{"formula": "GaAl3N4", "sg": "Pm", "xc": "DFT (r2SCAN)", "shear modulus [GPa]": 127, "Young's modulus [GPa]": 317}
{"formula": "Sc5Ru3", "sg": "P63/mcm", "xc": "DFT (r2SCAN)", "elongation of the equilibrium shape": 1, "flatness of the equilibrium shape": 1.16, "share of the equilibrium shape on its main form of face [%]": 28, "mean surface energy of the equilibrium shape [J/m²]": 1.423, "formation energy of a 5 nm particle [eV per atom]": -0.242, "sphericity of the equilibrium shape": 0.97}
{"formula": "Tb3Dy2Se6", "sg": "C2/m", "xc": "r2SCAN+rVV10", "formation energy [eV/atom]": -2.18}
{"formula": "HfGe2O6", "sg": "C2/c", "xc": "DFT (r2SCAN)", "formation energy [eV/atom]": -2.43}
{"formula": "jadeite (NaAlSi2O6)", "sg": "C2/c", "xc": "hybrid DFT (HSE06)", "calculated band gap [eV]": 7.50}
{"formula": "Ba16BeMn7I48", "sg": "P-1", "xc": "r2SCAN+U+rVV10", "formation energy [eV/atom]": -1.65}
{"formula": "Ti2Ni2Ga (1 0 1)", "sg": "P42/mnm", "xc": "the study of adsorption in HSE06 (starting from r2SCAN's structures)", "adsorption energy of O by HSE06 [eV]": -1.66, "adsorption energy of N by HSE06 [eV]": -1.79, "adsorption energy of N less that of O by HSE06 [eV]": -0.138}
{"formula": "V4W5Mo2", "sg": "C2/m", "xc": "DFT (r2SCAN)", "volume [Å³/atom]": 14.9}
{"formula": "TaNb3Se2", "sg": "C2/m", "xc": "r2SCAN+rVV10", "bulk modulus [GPa]": 138}
{"formula": "Na2NiCrF7", "sg": "Imma", "experimental value": "volume = 12.37 Å³/atom (diffraction)", "xc": "hybrid DFT (HSE06)", "volume [Å³/atom]": 12.5}
{"formula": "Nb3Co", "sg": "Pm-3n", "xc": "DFT (r2SCAN)", "shear modulus [GPa]": 82, "Young's modulus [GPa]": 216}
{"formula": "NiTeO4", "sg": "P21/c", "xc": "r2SCAN+U", "magnetic moment [μB/atom]": 0.00}
{"formula": "Rb2Sr(SeO3)2", "sg": "R-3m", "xc": "r2SCAN+rVV10", "volume [Å³/atom]": 18.4}
{"formula": "Nd4Au5Zn3", "sg": "Pm", "xc": "DFT (r2SCAN)", "bulk modulus [GPa]": 83}
{"formula": "Mg7Ag2 (10-10)", "sg": "P-3m1", "xc": "DFT (r2SCAN)", "work function [eV]": 3.85}
{"formula": "ScGaO3", "sg": "C2/m", "xc": "r2SCAN+rVV10", "density [g/cm³]": 4.62, "energy above competing phases [meV/atom]": 10, "cohesive energy [eV/atom]": 6.18}
{"formula": "InAl3As4", "sg": "P-43m", "xc": "hybrid DFT (HSE06)", "calculated least direct gap [eV]": 2.19, "calculated band gap with spin-orbit coupling [eV]": 2.08}
{"formula": "ScB3O6", "sg": "Ibam", "xc": "DFT (r2SCAN)", "shear modulus [GPa]": 74, "Young's modulus [GPa]": 193}
{"formula": "GdNi4B", "sg": "P6/mmm", "experimental value": "saturation moment per atom = 1.07 μB", "xc": "DFT (r2SCAN)", "largest atomic moment [μB]": 7.05, "magnetisation [T]": 1.11, "size of the spin polarisation at Fermi level [%]": 8, "lead of parallel spins over the best other order [meV per magnetic atom]": 7}
{"formula": "PbLaCuS3 (0 0 1)", "sg": "Pnma", "xc": "HSE06, as a correction to r2SCAN+rVV10", "remark": "from the mean of two faces 0.3 eV apart", "ionisation energy by HSE06 [eV]": 5.55, "electron affinity by HSE06 at the most stable face [eV]": 3.22}
{"formula": "RbBa4Sb3O", "sg": "I4/mcm", "xc": "r2SCAN+rVV10", "volume [Å³/atom]": 36.7}
{"formula": "InGa15Mo8O48", "sg": "Fmm2", "xc": "r2SCANh", "calculated band gap with spin-orbit coupling [eV]": 1.88, "density [g/cm³]": 6.02, "energy above competing phases [meV/atom]": 84}
{"formula": "yttrium carbodiimide", "sg": "R-3c", "xc": "r2SCAN+rVV10", "density [g/cm³]": 2.80, "energy above competing phases [meV/atom]": 31, "cohesive energy [eV/atom]": 6.45}
{"formula": "Zr3NbC4", "sg": "R-3m", "xc": "DFT (r2SCAN)", "elongation of the equilibrium shape": 1, "flatness of the equilibrium shape": 1, "mean surface energy of the equilibrium shape [J/m²]": 1.58, "formation energy of a 5 nm particle [eV per atom]": -0.735, "sphericity of the equilibrium shape": 0.81}
{"formula": "ecandrewsite (zinc metatitanate)", "experimental value": "band gap = 3.06 eV", "xc": "DD-RSH-CAM with spin-orbit coupling", "calculated band gap [eV]": 5.90}
{"formula": "lanthanum vanadate (0 0 1)", "sg": "I41/a", "xc": "DFT (r2SCAN)", "remark": "on (001), nearest to La and O", "barrier to splitting adsorbed H2 in r2SCAN [eV]": 1.31, "barrier to splitting gaseous H2 in r2SCAN [eV]": 1.202, "transition-state energy for splitting H2 in r2SCAN [eV]": 1.20}
{"formula": "HoHfN2", "sg": "P4/mmm", "xc": "DFT (r2SCAN)", "bulk modulus [GPa]": 230}
{"formula": "Li8Te2O9", "sg": "P-1", "xc": "DFT (r2SCAN)", "depth of the self-trapped electron's level [eV]": 3.02, "electron self-trapping energy [eV]": 1.31, "depth of the level of an electron self-trapped on Te [eV]": 3.02}
{"formula": "LiSr3Pd", "sg": "P-1", "case": "(1-10) surface", "xc": "DFT (r2SCAN)", "surface energy [J/m2]": 0.38}
{"formula": "barium triselenide", "sg": "P-421m", "experimental value": "density = 5.52 g/cm³ (BaS3 type, X-ray powder diffraction)", "xc": "DFT (r2SCAN)", "density [g/cm³]": 5.36, "energy above competing phases [meV/atom]": -20, "cohesive energy [eV/atom]": 3.65}
{"formula": "LaPt2Al2", "sg": "I4/mmm", "case": "(001) surface", "xc": "DFT (r2SCAN)", "work function [eV]": 2.22}
{"formula": "barium magnesium tantalate (10-11)", "sg": "P63/mmc", "xc": "DFT (r2SCAN)", "remark": "may be polar", "surface energy [J/m2]": 1.16}